formula & symmetry & case & theory & remark & result & experiment \\
\hline
Ga32As7P24Cl & P-43m & (221) surface & DFT (r2SCAN) & - & surface energy 0.94 J m-2 & - \\
CuMg4O5 & C2 & - & r²SCAN+U & - & enthalpy of formation -2.58 eV/atom & - \\
Ag2Hg2SiSeS4 & P1 & - & DFT (r2SCAN) & - & enthalpy of formation -0.35 eV/atom & - \\
Mo2SnB2 & I-4m2 & - & DFT (r2SCAN) & - & enthalpy of formation -0.29 eV/atom & - \\
(100) RhSbS surface & P213 & slab: large & the study of adsorption in HSE06 (starting from r²SCAN+rVV10's structures) & - & ΔE_ads(CO) at the HSE06 level -1.63 eV & - \\
Mg4Zn2As2Te3 & P63/mmc & neutral Te vacancy, Te-rich & r²SCAN+rVV10 & - & formation energy 3.61 eV & - \\
Ba2Ge & Fm-3m & - & hybrid DFT (HSE06) & - & calculated electronic band gap 0.35 eV & - \\
AIS (AgInS2) & Pna21 & - & hybrid DFT (HSE06) & - & enthalpy of formation -0.56 eV/atom & - \\
copper(I) tetracyanoborate (CuBC4N4) & P-43m & - & r²SCAN+rVV10 & - & shear modulus μ 6 GPa; Young's modulus of elasticity 18 GPa & - \\
HfNb2Te9 & P21/m & - & r²SCAN+rVV10 & - & enthalpy of formation -0.51 eV/atom & - \\
MgTiTeO6 & P-31c & - & DFT (r2SCAN) & - & net magnetic moment μ 0.00 Bohr magnetons per atom & - \\
orthorhombic GeS & Pnma & - & HSE06+D3 & - & calculated minimum direct band gap 1.78 eV; calculated band gap with SOC 1.77 eV; ρ 4.10 g/cm^3; energy above the convex hull of competing phases -15 meV atom⁻¹ & smallest direct gap 1.6 eV (single crystal, room-temperature absorption), band gap 1.65 eV, density 4.2 g/cm³ (orthorhombic, B16 type) \\
(101) MgTiVO4 surface & P4122 & - & r²SCAN+U & - & surface energy 1.65 J m-2 & - \\
beta-Sr2SiO4 & P21/c & - & DFT (r2SCAN) & - & volume per atom 14.0 A^3/atom & - \\
ZrNi4Sb2 & P42/mnm & - & DFT (LDA) & - & net magnetic moment μ 0.00 Bohr magnetons per atom & - \\
LiBa24N8F23 & Cm & - & r²SCANh & - & calculated electronic band gap 0.66 eV & - \\
CsNaCa2Lu6O12 & C2/m & - & DFT (r2SCAN) & - & ρ 6.62 g/cm^3; cohesive energy Ec 6.37 eV/atom & - \\
HfZr2 & P6/mmm & (11-20) surface & DFT (r2SCAN) & - & E_vac − EF 4.24 eV & - \\
(0001) Mg3Hf5O13 surface & R-3 & - & DFT (r2SCAN) & - & surface energy 1.28 J m-2 & - \\
(101) Fe5Sn7 surface & I4mm & - & DFT (r2SCAN) & - & r2SCAN E_ads(NH3, molecular) -1.10 eV & - \\
Ta4Se9 & Amm2 & - & r²SCAN+rVV10 & - & net magnetic moment μ 0.00 Bohr magnetons per atom & - \\
CoCrCl6 & R3 & - & r²SCAN+U+rVV10 & - & largest local moment 2.71 Bohr magnetons; μ0M 0.21 T; FM stabilisation energy against the most favourable competing order 1 meV per magnetic atom & - \\
Ca2Cu2Ga & Immm & - & DFT (r2SCAN) & - & volume per atom 20.5 A^3/atom & - \\
(001) PbNi19O20 surface & P4/nmm & - & r²SCAN+U & - & surface energy 0.12 J m-2 & - \\
Cu5Sb2 & R-3m & - & DFT (r2SCAN) & - & bulk elastic modulus 38 GPa & - \\
KLiPt4Al8 & R-3m & - & DFT (r2SCAN) & - & volume per atom 18.4 A^3/atom & - \\
(001) LaFeOsSi2 surface & I-4m2 & - & DFT (r2SCAN) & - & E_vac − EF 2.37 eV & - \\
La15Pt7Ge9 & P21/m & - & DFT (r2SCAN) & the magnetic order is undecided & largest local moment 0.30 Bohr magnetons; μ0M 0.02 T; absolute value of the spin polarization at EF 4 %; FM stabilisation energy against the most favourable competing order -9 meV per magnetic atom & - \\
Hg2CdZnTe4 & I-4 & - & hybrid DFT (HSE06) & - & calculated minimum direct band gap 0.89 eV; calculated band gap with SOC 0.58 eV & - \\
CuNbO3 & C2/m & - & DFT (r2SCAN) & - & bulk elastic modulus 52 GPa & - \\
Tm2BeO4 & Pnma & - & derived from the study of a defect (r²SCAN, against HSE06's band edges), and from the study of self-trapping (r²SCAN, with the carrier's self-interaction removed) & - & hole-to-proton replacement energy -1.43 eV & - \\
Zr5CN4 & P63/mmc & - & DFT (r2SCAN) & - & bulk elastic modulus 252 GPa & - \\